Calculated properties

* CaPbSn2O6 [Pmm2]: r²SCAN electron effective mass m* 0.28 m_e
* C8H9NOS [P-1], at 1.5 GPa: HISS (remark: doubtful) electron effective mass m* 3.19 m_e
* Au2InPd7Sn2 [Cm], using the Au2AgPd7Sn2 cell parameters: PBEsol density of electronic states g(E) within roughly 0.4 eV on either side of the Fermi level 0.427 states/eV per atom
* Al4Co5Cu [P4/mmm]: PET-OMat-S (machine-learned potential) average volume per atom 11.5 Å^3/atom
* LaCr2SiGeC [P4mm]: WC density of electronic states g(E) within roughly 0.2 eV on either side of the Fermi level 0.750 states/eV per atom, spin polarization ratio near the Fermi energy 12.56 %, largest atomic spin magnetic moment 1.175 μB
* beta-quartz silica, -1.6% strain applied along the [0001] axis: non-SCC DFTB (tight binding) average volume per atom 13.0 Å^3/atom [experimental value: unstrained SiO2 (P6222): volume 13.23 Å³/atom (diffraction)]
* Pb2NbTaO6 [P4/mmm], at 4 GPa: r²SCAN lattice parameter a 4.031 Å, lattice parameter c 8.075 Å, crystallographic density D_x 9.924 g/cc, mean nearest-neighbour distance 2.167 Å, distance from oxygen to the closest atom in its first coordination shell 1.991 Å, longest O bond length in the first coordination shell 2.046 Å
* Mg7Se5Te2 [R3m]: r²SCAN formation energy -1.33 eV per atom
* GeHgLi2S2Se2 [Fmm2], (001)-plane biaxial strain: -2%: evGW0@r2SCAN theoretical E_g 2.70 eV
* Ga5In2P5Sb2 [R3m], at a pressure of 1.5 GPa: r²SCAN lattice parameter a 4.056 Å, lattice parameter c 69.72 Å, crystallographic density D_x 4.897 g/cc, mean nearest-neighbour distance 2.419 Å, distance from indium to the closest atom in its first coordination shell 2.509 Å, longest In bond length in the first coordination shell 2.796 Å
* B2 nickel monoaluminide [Pm-3m]: HSE06 density of electronic states g(E) within roughly 0.2 eV on either side of the Fermi level 0.287 states/eV per atom, mean carrier speed at the Fermi energy 10.62 10⁵ m/s
* HfZrVTe6 [Cm], spins alternating (001) planes: r2SCAN+D3(BJ) (remark: doubtful) energy relative to the solution obtained from ferromagnetic initial spins -20.60 meV per V atom
* Cd2InVAs4 [I-4], +1.5% biaxial strain in the (001) plane, other dimensions held: r²SCAN density of electronic states g(E) within roughly 0.2 eV on either side of the Fermi level 0.094 states/eV per atom, strain energy 4.701 meV atom⁻¹, mean in-plane stress σ_∥ (positive = tensile) 1.844 GPa
* MgZn2 [C2/c], +1% biaxial strain in the (001) plane: WC average volume per atom 15.9 Å^3/atom [experimental value: unstrained MgZn2 (P63/mmc): volume 16.23 Å³/atom (diffraction)]
* As4Rh3V [Pm]: r²SCAN bulk modulus 152 GPa
* Ga5PAs3Sb [Imm2]: HSE06 average volume per atom 23.5 Å^3/atom
* W4IrRh3 [Fmm2]: PET-OMat-S (machine-learned potential) lowest zone-center optical phonon frequency (negative if imaginary) 86.73 cm⁻¹
* Co2GaSc [Cmcm], using the ScPt2Ga cell parameters: HSE06 density of electronic states g(E) within roughly 0.2 eV on either side of the Fermi level 0.429 states/eV per atom, spin polarization ratio near the Fermi energy -5.40 %, largest atomic spin magnetic moment 1.839 μB
* Bi2O6S [Cmce]: PBEsol strong-absorption onset (α = 10 μm⁻¹) 2.151 eV, reflectance (589 nm) 25.20 %, refractive index at a wavelength of 589 nm 2.941, extinction coefficient k at 589 nm 0.444, refractive index at a wavelength of 193 nm 2.659, extinction coefficient k at 193 nm 1.627
* chalcopyrite lithium indium diselenide: r²SCAN formation energy -1.06 eV per atom
* HfSiV [P4/nmm]: MS-B86bl density of electronic states g(E) within roughly 0.2 eV on either side of the Fermi level 0.435 states/eV per atom
* K2Li2SrP2 [R-3m], -1% biaxial strain in the (0001) plane: HSE06 theoretical E_g 0.00 eV
* RuCo6Ni2 [Immm]: r²SCAN (remark: doubtful: two programs disagree under PBEsol) magnetic moment 1.47 μ_B/atom
* Cd4HgZnS6 [P3m1], on the lattice of Cd4HgZnSe6: PET-OMAD-S (machine-learned potential) bulk modulus 33 GPa